First-principles data

According to DFT (PBE), fcc elemental iron (remark: not the ground state) has a density of states within about 0.2 eV of the Fermi energy of 1.480 states/eV per atom, a mean Fermi velocity ⟨v_F⟩ of 3.774 10⁵ m/s, an electron spin polarization in an energy window around E_F of 14.83 %, a G_Hill of 138.6 GPa, a modulus of elasticity (Hill average) of 341.1 GPa and an elastic stiffness coefficient c11 of 334.9 GPa. When Fe (Fm-3m) is measured, the Young's modulus is 120 GPa (austenite (fcc), 1185 K, dynamic technique) and the C11 is 154 GPa (fcc, 1428 K). When Fe (Im-3m) is measured, the shear modulus is 81.6 GPa (293 K).
According to rigid-ion Morse (force field), Zn2SnGeO6 (R3, rhombohedral) ((0001) biaxial strain, ε = +2.4%) has a strain energy of 14.85 meV per atom and a mean in-plane normal stress in the tension-positive convention of 9.184 GPa.
According to DFT (PBEsol), GeC3Si6 (Cm) (-1% biaxial strain in the (001) plane) has a maximum distance from C to its first-shell neighbors of 2.015 Å and a strain perpendicular to the (001) plane of 0.803 %.
At the r2SCAN+rVV10 level, 2H-tungsten(IV) selenide shows a softest optical mode frequency at q = 0 (negative if unstable) of 21.86 cm-1.
At the SevenNet-l3i5 (machine-learned potential) level, Bi2MnFeO6 (R3, rhombohedral) ((0001) biaxial strain, ε = -1.5%) shows a strain energy of 4.013 meV per atom and a mean in-plane normal stress in the tension-positive convention of -3.242 GPa.
According to MACE-MPA-0 (machine-learned potential), SrInGe (Pnma, orthorhombic) has a G_Hill of 11.45 GPa and a modulus of elasticity (Hill average) of 31.06 GPa.
At the DFT (PBEsol) level, Pd2InAl3 (Fmm2) (+2% biaxial strain in the (100) plane) shows a maximum distance from Pd to its first-shell neighbors of 2.795 Å and a strain perpendicular to the (100) plane of -1.593 %.
According to r2SCAN+rVV10, a 2D sheet of PtZrS4 has a m_e* of 0.73 m_e.
According to DFT (PBE), Ta2AsP (Imm2, orthorhombic) has a unit-cell edge length a of 3.379 Å, a unit-cell parameter b of 3.420 Å, a c-axis lattice parameter of 11.60 Å, a crystallographic density D_x of 11.59 g/cm³, a mean NN distance of 2.560 Å and a shortest As–neighbor distance in the first coordination shell of 2.612 Å.
According to r2SCAN meta-GGA, Hf2ZrNbO8 (P-4m2, tetragonal) (under uniaxial strain of -1.5% in the [110] direction) has a unit-cell edge length a of 3.550 Å, a c-axis lattice parameter of 10.33 Å, a crystallographic density D_x of 8.533 g/cm³, a mean NN distance of 2.047 Å, a shortest Zr–neighbor distance in the first coordination shell of 2.061 Å and a maximum distance from Zr to its first-shell neighbors of 2.061 Å.
At the DFT (PBEsol) level, SrHfS3 (P3m1) shows a softest optical mode frequency at q = 0 (negative if unstable) of 85.49 cm-1.
At the PET-OMAD-S (machine-learned potential) level, MoWO5 (Cmmm, orthorhombic) shows a G_Hill of 55.56 GPa, a modulus of elasticity (Hill average) of 148.0 GPa, a highest zone-center phonon frequency of the computed cell of 956.0 cm-1 and an energy relative to the I4mm ordering of 35.63 meV per atom.
According to r2SCAN meta-GGA, Ag3CuI4 (R-3m) has a m_e* of 0.28 m_e.
According to DFT (PBEsol), Sr2TiVO6 (P4/mmm) has a formation energy from the elements of -3.07 eV atom⁻¹.
According to rVV10, NbMoS4 (P-6m2, hexagonal) has a density of states within about 0.2 eV of the Fermi energy of 0.462 states/eV per atom, a G_Hill of 28.30 GPa, a modulus of elasticity (Hill average) of 72.58 GPa, an elastic stiffness coefficient c11 of 183.0 GPa, an elastic stiffness coefficient c12 of 59.58 GPa and an elastic stiffness coefficient c13 of 11.67 GPa.
According to MACE-MPA-0 (machine-learned potential), Ga2AlN2As (P3m1) has a G_Hill of 43.64 GPa, a modulus of elasticity (Hill average) of 113.7 GPa, an elastic stiffness coefficient c11 of 149.3 GPa, an elastic stiffness coefficient c12 of 62.76 GPa, an elastic stiffness coefficient c13 of 65.47 GPa and an elastic stiffness coefficient c33 of 183.6 GPa.
According to PET-OMat-S (machine-learned potential), Hf4GaN3 (P63/mmc, hexagonal) has a softest optical mode frequency at q = 0 (negative if unstable) of 36.78 cm-1.
At the HSE06 hybrid DFT level, a sheet of W3S4Se2 (+3% biaxial strain in its plane) shows a theoretical E_gap of 1.80 eV.
According to DFT (PBEsol), KNaTa2O6 (P4/mmm, tetragonal) (ε_biax = +2.4% in the (110) plane, all other strains zero) has a theoretical E_gap of 1.95 eV.
According to MACE-MPA-0 (machine-learned potential), hafnium germanate (HfGeO4) (I41md, tetragonal) (keeping the HfSnO4 lattice) (remark: without LO-TO splitting) has an ω_max(Γ) of 669 cm-1.
According to DFT (PBEsol), ZrSi3O8 (C2/m, monoclinic) has a theoretical minimum direct band gap of 3.008 eV.
At the MACE-MPA-0 (machine-learned potential) level, rutile GeO2 (P42/mnm) shows a formation energy from the elements of -1.78 eV atom⁻¹. In experiments on GeO2 (P42/mnm), the formation enthalpy is -580.1 kJ/mol, or -2.004 eV/atom (298.15 K).
At the PET-OMat-S (machine-learned potential) level, B2Te5 (I4/m, tetragonal) shows a bulk modulus K of 27 GPa.
According to GFN1-xTB (tight binding), Al4PAs3 (R3m) (+1.5% biaxial strain in the (0001) plane) has a volume per atom of 22.0 Å^3/atom.